PET-OMat-S (machine-learned potential) predicts that CuInSn (Amm2) has a formation energy of 0.1 eV/atom. PET-OMAD-S+D3(BJ) (machine-learned potential) gives InNaTe2 (I4/mcm, tetragonal) an elastic constant C44 of 12.62 GPa, a Poisson's ratio (Hill average) of 0.322, a longitudinal speed of sound in a polycrystal of 2.810 km/s, a transverse speed of sound in a polycrystal of 1.441 km/s and an elastic Debye temperature of 158.9 K. In experiments on unstrained Co6MgGe6 (P6/mmm), a = 5.071, c = 7.745 Å (diffraction). DFT (PBEsol) predicts that Co6MgGe6 (P6/mmm, hexagonal) (-3% biaxial strain parallel to (0001)) has a lattice constant a of 4.843 Å, a lattice constant c of 7.744 Å, a density of 8.588 g/cm³, a mean distance to the nearest neighbour of 2.423 Å, a shortest distance from Ge to its first shell of neighbours of 2.385 Å and a longest distance from Ge to its first shell of neighbours of 2.612 Å. PET-OMat-S (machine-learned potential) predicts that cadmium tin arsenide (P-4m2, tetragonal) has a volume of 30 Å³/atom. DFT (PBE) predicts that ordered Ta0.5Nb0.5B (Amm2, orthorhombic) has a density of states within about 0.2 eV of the Fermi level of 0.219 states/eV per atom and a mean Fermi velocity of 6.087 10⁵ m/s. DFT (PBEsol) predicts that TiCoPtAl (P4mm) (remark: without LO-TO splitting) has a highest zone-center phonon frequency of 397 cm-1. r2SCAN meta-GGA gives TiScSnLaO6 (F-43m, cubic) (at the lattice parameters of LaSnAlTiO6) a mean electron effective mass of 0.79 m_e. MACE-MPA-0 (machine-learned potential) predicts that PtPd4Ge (P-6m2, hexagonal) has a lowest optical phonon at the zone centre (negative if imaginary) of -35.61 cm⁻¹.